Simulation summary

* Co₆PtGe₄ (P3m1, trigonal), (0001) plane strained biaxially by +3%, remaining dimensions unchanged: PBEsol net magnetization 0.38 μB per atom
* RuAg₂CuO₄ (P2/m, monoclinic): MACE-MPA-0 (machine-learned potential) mean atomic volume 13.1 Å³/atom
* As₄Te₅ (P2₁/m, monoclinic): B3LYP computed direct band gap 1.975 eV
* PbSnO₂Br₂ (P4mm, tetragonal): r²SCAN+rVV10 E_f -1.22 eV atom⁻¹
* UAu₂Si₂ (I4/mmm, tetragonal): v2-sregTM electronic density of states near the Fermi level (within about 0.4 eV) 0.990 states/eV per atom, highest spin magnetic moment among all atomic sites 2.485 μ_B [measured: ordered moment 0.9 μB (tetragonal ThCr2Si2 type, single crystal, for U, 2 K, single-crystal neutron diffraction with bulk magnetization)]
* IrAu₅ (C2/m, monoclinic): PET-OMat-S (machine-learned potential) bulk modulus K 156 GPa
* Mg₆Zn₃HgS₂Te₈ (Cm, monoclinic): PET-MAD-S 1.6+D3(BJ) (machine-learned potential) mean atomic volume 29.6 Å³/atom
* C₁₀H₁₀F₂CdN₆O₂ (P1̄, triclinic): DD-r²SCANH computed direct band gap 6.152 eV
* Ba₂TaGeO₆ (P4/mmm, tetragonal): HSE06 elastic stiffness c33 131.1 GPa, elastic stiffness c44 93.26 GPa, ν_VRH 0.203, longitudinal sound velocity vl (polycrystalline) 5.602 km s⁻¹, shear sound speed (polycrystalline) 3.421 km s⁻¹, θD from elastic constants 471.4 K
* Cu₂NiSn (P4/mmm, tetragonal), [110] axis strained uniaxially by -4.5%: r²SCAN+rVV10 mean atomic volume 13.0 Å³/atom [measured: unstrained Cu2NiSn (Fm-3m): volume 13.26 Å³/atom (diffraction)]
* NaPb₂F₅ (I4/mmm, tetragonal): rev-vdW-DF2 crystallographic density Dx 6.347 g/cm^3, mean NN distance 2.366 angstrom, unit-cell edge length a 4.557 angstrom, average distance from the Na site to its 12 nearest neighbors 2.937 angstrom
* MnCoBi₃ (Cmmm, orthorhombic), +3.6% shear, axes [001] and [010]: SOGGA11 electronic density of states near the Fermi level (within about 0.2 eV) 0.653 states/eV per atom, DOS spin polarization near EF -12.05 %, highest spin magnetic moment among all atomic sites 3.665 μ_B
* Ge₂Bi₂Se₅ (Cm, monoclinic): r²SCAN conduction-band effective mass 0.17 m_e
* IrCu₃ (C2/m, monoclinic), -1% biaxial strain parallel to (001): r²SCAN electronic density of states near the Fermi level (within about 0.2 eV) 0.653 states/eV per atom, ⟨vF⟩ 3.923 10⁵ m/s, E_strained − E_unstrained 1.838 meV/atom, half-trace of the in-plane stress tensor (compression negative) -2.258 GPa
* Li₄OBr₂ (I4/mmm, tetragonal), -1% biaxial strain parallel to (110): LDA conduction-band effective mass 0.42 m_e
* Hg₃MgS₂Se₂ (Cmm2, orthorhombic): B1WC onset of the high-absorption region (α ≥ 10/μm) 2.400 eV, reflectivity at 589 nm 23.48 %, real refractive index (589 nm) 2.843, imaginary refractive index (589 nm) 0.306, real refractive index (193 nm) 2.208, imaginary refractive index (193 nm) 1.334